With EAM (force field), we obtain for PtCuAl2 (P2/m) (remark: doubtful: it relaxed to a cell whose proportions differ from the given one's by over 8%; without LO-TO splitting) a highest phonon wavenumber at q = 0 (without LO–TO splitting) of 349 cm^-1.
With PBEsol, we obtain for CLi (Immm, No. 71) (pressurized to 8 GPa) (remark: without LO-TO splitting) a highest phonon wavenumber at q = 0 (without LO–TO splitting) of 1918 cm^-1. When CLi (Immm) at ambient pressure is measured, the highest zone-centre phonon is 1872 cm⁻¹ (powder, Raman at room temperature).
With PBEsol, we obtain for L10 PtZn (P4/mmm) (at 7.5 GPa) (remark: without LO-TO splitting) a highest phonon wavenumber at q = 0 (without LO–TO splitting) of 225 cm^-1.
Calculations on TaW7 (Pm-3, No. 200) with GFN1-xTB (tight binding) (remark: without LO-TO splitting) yield a highest phonon wavenumber at q = 0 (without LO–TO splitting) of 401 cm^-1.
Calculations on N2TaV (P-6m2, No. 187) with MACE-MPA-0 (machine-learned potential) (remark: without LO-TO splitting) yield a highest phonon wavenumber at q = 0 (without LO–TO splitting) of 457 cm^-1.
Calculations on Janus SSeSn ((0001) in-plane biaxial strain of +3%, no out-of-plane cell relaxation) with LDA (remark: without LO-TO splitting) yield a highest phonon wavenumber at q = 0 (without LO–TO splitting) of 286 cm^-1.
With PBEsol, we obtain for GeIrRuSi (P4mm, No. 99) (remark: without LO-TO splitting) a highest phonon wavenumber at q = 0 (without LO–TO splitting) of 395 cm^-1.
With r2SCAN, we obtain for AlBaGa (P-6m2, No. 187) (remark: without LO-TO splitting) a highest phonon wavenumber at q = 0 (without LO–TO splitting) of 260 cm^-1.
Calculations on AlB2-type YB2 (P6/mmm) with PBEsol (remark: without LO-TO splitting) yield a highest phonon wavenumber at q = 0 (without LO–TO splitting) of 626 cm^-1.
With PET-OMat-S (machine-learned potential), we obtain for YScIn2N4 (I-4m2) (remark: without LO-TO splitting) a highest phonon wavenumber at q = 0 (without LO–TO splitting) of 507 cm^-1.
Calculations on Ga2NbRu (I-4m2, No. 119) with PET-OMat-S (machine-learned potential) (remark: without LO-TO splitting) yield a highest phonon wavenumber at q = 0 (without LO–TO splitting) of 234 cm^-1.
Calculations on HgS (P3121) with PBEsol (remark: without LO-TO splitting) yield a highest phonon wavenumber at q = 0 (without LO–TO splitting) of 224 cm^-1. Experimentally, HgS (P3121) has a highest zone-centre phonon of 347.6 cm⁻¹ (cinnabar, powder, Raman spectroscopy).
With PBE, we obtain for Mo3Ti (Cmmm, No. 65) (remark: without LO-TO splitting) a highest phonon wavenumber at q = 0 (without LO–TO splitting) of 248 cm^-1.
Calculations on CdTi (P4/nmm, No. 129) with PBEsol (remark: without LO-TO splitting) yield a highest phonon wavenumber at q = 0 (without LO–TO splitting) of 276 cm^-1.
With PET-OMAD-S (machine-learned potential), we obtain for WC-type ZrS (P-6m2) (remark: without LO-TO splitting) a highest phonon wavenumber at q = 0 (without LO–TO splitting) of 330 cm^-1.
With PBE+D3(BJ), we obtain for 2H-SnS2 (P-3m1) (at 6 GPa) (remark: without LO-TO splitting) a highest phonon wavenumber at q = 0 (without LO–TO splitting) of 342 cm^-1. Measurements on SnS2 (P-3m1) at ambient pressure find a highest zone-centre phonon of 339 cm⁻¹ (single crystal, room-temperature far-infrared reflectivity).
With PBEsol, we obtain for GeMgP2 (I-42d, No. 122) (remark: without LO-TO splitting) a highest phonon wavenumber at q = 0 (without LO–TO splitting) of 381 cm^-1.
Calculations on ferroelectric LiNbO3 (pressurized to 16 GPa) with PBEsol (remark: without LO-TO splitting) yield a highest phonon wavenumber at q = 0 (without LO–TO splitting) of 919 cm^-1. Experiment gives LiNbO3 (R-3) at ambient pressure a highest zone-centre phonon of 738 cm⁻¹ (powder, Raman scattering).
Calculations on CaCrS4 (I4_1/amd, No. 141) with PBEsol (remark: without LO-TO splitting) yield a highest phonon wavenumber at q = 0 (without LO–TO splitting) of 539 cm^-1.
With r2SCAN, we obtain for Al2C2HfW3 (P3m1, No. 156) (remark: without LO-TO splitting) a highest phonon wavenumber at q = 0 (without LO–TO splitting) of 678 cm^-1.
Calculations on GeMoSi (P4/nmm, No. 129) with PBEsol (remark: without LO-TO splitting) yield a highest phonon wavenumber at q = 0 (without LO–TO splitting) of 400 cm^-1.
With PBEsol, we obtain for CN2NbTi2 (P3m1, No. 156) (remark: without LO-TO splitting) a highest phonon wavenumber at q = 0 (without LO–TO splitting) of 662 cm^-1.
Calculations on NbP (P-6m2, No. 187) with PET-OMAD-S (machine-learned potential) (remark: without LO-TO splitting) yield a highest phonon wavenumber at q = 0 (without LO–TO splitting) of 364 cm^-1. Experiment gives NbP (non-centrosymmetric body-centred tetragonal (NbAs type), I41md) a highest zone-centre phonon of 389.2 cm⁻¹ (single crystal, 300 K, polarized micro-Raman).
With PET-OMAD-S (machine-learned potential), we obtain for wurtzite OZn (remark: without LO-TO splitting) a highest phonon wavenumber at q = 0 (without LO–TO splitting) of 524 cm^-1. Experimentally, it has a highest zone-centre phonon of 551.7 cm⁻¹ (single crystal, 10 K, inelastic neutron scattering).